First-principles data

Calculations on Y₂TaNbSi₂ [No. 115] with r2SCAN yield a volume of 21 Å^3/atom.

Calculations on La₂Rh₄NiPdB₂ [No. 139] with r2SCAN yield a volume of 15 Å^3/atom.

With HSE06, we obtain for Ti₂As [No. 139] a DOS within ~0.2 eV of EF of 0.475 states/eV per atom.

With MACE-MPA-0 (machine-learned potential), we obtain for RbGeH₂ [No. 5] a volume of 24 Å^3/atom.

Calculations on HfTi2Ga [P4/mmm] with optB88-vdW (remark: doubtful) yield a mean carrier speed at the Fermi energy of 2.241 10⁵ m/s.

With rVV10, we obtain for SiSTe [No. 166] (-1.5% isotropic strain within the (0001) plane) a lowest ω_opt(Γ) (< 0 if imaginary) of 22.04 cm^-1.

With HISS, we obtain for BaZnSn [No. 63] a DOS within ~0.4 eV of EF of 0.178 states/eV per atom.

With PBEsol, we obtain for Sc₆As₂PSb₃ [No. 12] a compression modulus of 84 GPa.

Calculations on Mg3ZnO4 [P4/nmm] with HSE06 yield a theoretical Eg^dir of 5.284 eV.

Calculations on AgCuHgGeS₄ [No. 82] with HSE06 yield a formation enthalpy of -0.4 eV atom⁻¹.

Calculations on N [No. 20] with vdW-DF3-opt1 yield a volume of 19 Å^3/atom.

Calculations on Li₂O [No. 225] (+4.5% axial strain in the [001] direction) with PBEsol (remark: without LO-TO splitting) yield a highest phonon wavenumber at q = 0 (without LO–TO splitting) of 536 cm^-1. Experimentally, unstrained Li2O (antifluorite, Fm-3m) has a highest zone-centre phonon of 520 cm⁻¹ (powder, Raman spectroscopy).

Calculations on Au3VS3Se [R3m] with PBEsol yield a C13 of 31.57 GPa, a C33 of 57.85 GPa, a C44 of 22.32 GPa, a Poisson's ratio from the Hill-averaged bulk and shear moduli of 0.307, a polycrystalline longitudinal sound velocity of 3.093 km s⁻¹ and a S-wave velocity of the polycrystalline material of 1.631 km s⁻¹.

With vdW-DF-cx, we obtain for Sc₂In₃N₅ [No. 44] (remark: doubtful: it includes the strain energy of another functional's geometry) a formation enthalpy of -0.9 eV atom⁻¹.

With HSE12, we obtain for Cu3Sn4 [C2/m] a volume of 20 Å^3/atom.

With PBEsol, we obtain for AgInTe2 [R-3m] a mean carrier speed at the Fermi energy of 6.858 10⁵ m/s, a polycrystalline shear modulus in the Voigt-Reuss-Hill approximation of 24.87 GPa, a Young's modulus (Voigt–Reuss–Hill average) of 65.85 GPa, a C11 of 94.43 GPa, a C12 of 42.87 GPa and a C13 of 50.24 GPa.

With HSEsol, we obtain for K₂TlPO₄ [No. 121] an effective mass of electrons of 0.97 m_0.

With r2SCAN, we obtain for Al₅Sb₂As₃ [No. 8] an average high-frequency dielectric constant of 9.182 and a polarization-averaged long-wavelength refractive index of 3.030.

Calculations on Ta2Co [I4/mcm] (-2% biaxial strain in the (001) plane) with r2SCAN yield a volume of 15 Å^3/atom. In the lab, unstrained Ta2Co (I4/mcm) shows a volume of 15.49 Å³/atom (diffraction).

With r2SCAN, we obtain for IrIn₂ [No. 140] a DOS within ~0.2 eV of EF of 0.461 states/eV per atom, a polycrystalline shear modulus in the Voigt-Reuss-Hill approximation of 44.36 GPa, a Young's modulus (Voigt–Reuss–Hill average) of 116.3 GPa, a C11 of 154.0 GPa, a C12 of 103.6 GPa and a C13 of 59.83 GPa.

With r2SCAN, we obtain for In₆BP₄As₃ [No. 160] (remark: without LO-TO splitting) a highest phonon wavenumber at q = 0 (without LO–TO splitting) of 621 cm^-1.

With HISS, we obtain for MgYScNi₂ [No. 119] (in the unit cell of MgYScPt₂) a DOS within ~0.2 eV of EF of 0.603 states/eV per atom.

With GAM, we obtain for HfPtCuZn [No. 216] (in the unit cell of TaPtCuZn) (remark: without LO-TO splitting) a highest phonon wavenumber at q = 0 (without LO–TO splitting) of 201 cm^-1.

With r2SCAN, we obtain for SrCaSi₄ [No. 164] a volume of 22 Å^3/atom.

Calculations on MgSnGe₂O₆ [No. 146] with LDA (remark: doubtful) yield a harmonic mean of the directional hole effective masses of 0.838 m_0.

Calculations on CrMo₃Ru₂ [No. 166] (+2.4% isotropic strain within the (112̄0) plane) with HSE06 yield a DOS within ~0.2 eV of EF of 0.543 states/eV per atom, a strain energy of 23.37 meV per atom and a mean in-plane stress (negative in compression) of 10.48 GPa.

With GW (G0W0@r2SCAN), we obtain for Sb₄O₂S₂TeSe [No. 8] (-1% axial strain in the [010] direction) a theoretical energy gap of 1.2 eV.

Calculations on In₃BP₄ [No. 38] with PET-MAD-S 1.6 (machine-learned potential) (remark: without LO-TO splitting) yield a highest phonon wavenumber at q = 0 (without LO–TO splitting) of 586 cm^-1.

With r2SCAN, we obtain for Cd₃STe₂ [No. 44] a theoretical energy gap of 1.0 eV.

Calculations on CsGeP [P3m1] with r2SCAN yield a volume of 29 Å^3/atom.

With LDA, we obtain for LaNiAl₃ [No. 107] a DOS within ~0.2 eV of EF of 0.587 states/eV per atom.

With HSE03, we obtain for Ta₄W [No. 166] a theoretical energy gap of 0.0 eV.